DFT results

[PET-OMAD-S (machine-learned potential)] AlGaP2 (P-4m2): volume per atom = 20 A^3/atom
[DFT-LDA] Mo2S3Se (P-3m1), ε_biax = +3% in the (0001) plane: volume per atom = 19 A^3/atom
[GGA-PBEsol] K2AuAs (Cmcm), +2% biaxial strain in the (001) plane: first-shell Au bond distance (max.) = 2.500 angstrom, perpendicular strain ε⊥ along the (001) normal = -1.594 %
[r²SCAN] Y3Sc2GaN6 (P2/m): directional harmonic mean hole mass ⟨1/mh*⟩⁻¹ = 0.429 m_0
[PBE+D3] Sb4SeS (P-3m1) (remark: doubtful: it includes the strain energy of another functional's geometry): ΔHf = -0.1 eV per atom
[HSE06@PBE] tetragonal GeO2, +0.8% strain applied along the [100] axis: computed energy band gap = 3.4 eV [expt.: unstrained GeO2 (rutile, P42/mnm): band gap 4.68 eV]
[PET-OMat-S (machine-learned potential)] CoNiGeSi (Pmc2_1), +1.5% strain applied along the [010] axis: volume per atom = 13 A^3/atom
[PBEsol+SOC] ScGe2SbS5, atomically thin sheet, +1% in-plane biaxial strain (remark: doubtful): EA = 5.8 eV
[PBE+D3(BJ)] AlB5N6 (R32), ε_biax = -2% in the (0001) plane: cell parameter a = 4.436 angstrom, cell parameter along the c axis = 19.35 angstrom, density ρ = 2.494 g/cm3, avg. NN distance rNN = 1.457 angstrom, minimum first-shell distance around Al = 1.696 angstrom, first-shell Al bond distance (max.) = 1.696 angstrom
[r²SCAN] MnFe2Co2 (Fmmm), -3% biaxial strain in the (001) plane: magnetic moment per atom = 2.1 Bohr magnetons per atom
[r²SCAN] HfTiGe2Si2 (C2), -1.6% strain applied along the [001] axis: first-shell Ti bond distance (max.) = 3.357 angstrom, average Poisson strain = 0.335 %
[GGA-PBEsol] ZrPb2O (Cmmm), in the unit cell of ZrSn2O: near-Fermi-level density of states (DOS, window half-width ≈ 0.2 eV) = 0.385 states/eV per atom
[revPBE] GeSb2SeTe3, sheet: conduction-band effective mass = 0.10 m_0
[GGA-PBE] Au4AsF (P-43m): directional harmonic mean hole mass ⟨1/mh*⟩⁻¹ = 0.315 m_0
[GGA-PBEsol] ZnP4 (P4_12_12), uniaxially strained by +2.4% along [100], zero transverse strain: directional harmonic mean hole mass ⟨1/mh*⟩⁻¹ = 0.502 m_0, ΔE vs. the undeformed cell = 3.443 meV atom⁻¹, σ (uniaxial, tension positive) = 2.760 GPa
[GGA-PBEsol] WP (P-6m2): near-Fermi-level density of states (DOS, window half-width ≈ 0.2 eV) = 0.377 states/eV per atom, Fermi velocity averaged over the Fermi surface = 6.890 10⁵ m/s
[PET-MAD-S 1.6 (machine-learned potential)] LiAg4Sb2 (R-3m): second-order elastic constant C44 = 4.12 GPa, Hill-averaged Poisson ratio = 0.414, longitudinal sound velocity vl (polycrystalline) = 2.664 km/s, transverse elastic wave velocity in the polycrystal = 1.022 km/s, elastic Debye temperature θD = 126.4 K
[PBE+U] Cs2K4Ni2O5 (P4_2/mnm): maximum local spin moment = 1.590 Bohr magnetons
[HSE06@PBE] Ge2N2O (Cmc21): computed lowest direct band-gap energy E_dir = 4.112 eV
[r²SCAN] kappa-Al2O3, ε_biax = -1.2% in the (010) plane (remark: doubtful): directional harmonic mean hole mass ⟨1/mh*⟩⁻¹ = 2.656 m_0
[PET-OMat-S (machine-learned potential)] cubic perovskite BaMoO3 (Pm-3m): longitudinal sound velocity vl (polycrystalline) = 5.856 km/s, transverse elastic wave velocity in the polycrystal = 2.953 km/s, elastic Debye temperature θD = 407.6 K
[GGA-PBE] SnZnSSe, atomically thin sheet (remark: doubtful: it relaxed to a cell whose proportions differ from the given one's by over 8%): EA = 4.5 eV
[GGA-PBEsol] Hf2SiGeTe8 (Pmmm): near-Fermi-level density of states (DOS, window half-width ≈ 0.4 eV) = 0.608 states/eV per atom
[HSE06@PBE] Ba2ZrSnO6 (P4/mmm), P4/mmm order with 33% unlike pairs: computed energy band gap = 4.1 eV [expt.: BaZr0.5Sn0.5O3 (alloy, Pm-3m): band gap 4.2 eV (UV-vis diffuse reflectance at room temperature)]
[RPBE] cubic perovskite SrNbO3 (Pm-3m): D(EF) = 0.237 states/eV per atom
[GGA-PBE] WGeSi (I4mm), -1.2% uniaxial strain along [110]: volume per atom = 14 A^3/atom
[r²SCAN] benitoite (BaTiSi3O9), ε_biax = -0.5% in the (10-10) plane: computed lowest direct band-gap energy E_dir = 3.762 eV
[PBE0] InGaAlN3 (P3m1): computed lowest direct band-gap energy E_dir = 2.673 eV
[GGA-PBEsol] ZrSnSi2O8 (Pm): conduction-band effective mass = 0.57 m_0
[DFT-LDA] TiMo2ReS8 (Pmm2), ε_biax = +0.5% in the (010) plane: near-Fermi-level density of states (DOS, window half-width ≈ 0.4 eV) = 0.450 states/eV per atom
[GGA-PBE] PdNi2 (Immm), ferromagnetic: magnetic moment per atom = 0.6 Bohr magnetons per atom
[GGA-PBEsol] SrSc2TiO6 (Imm2): static dielectric constant ε0 = 22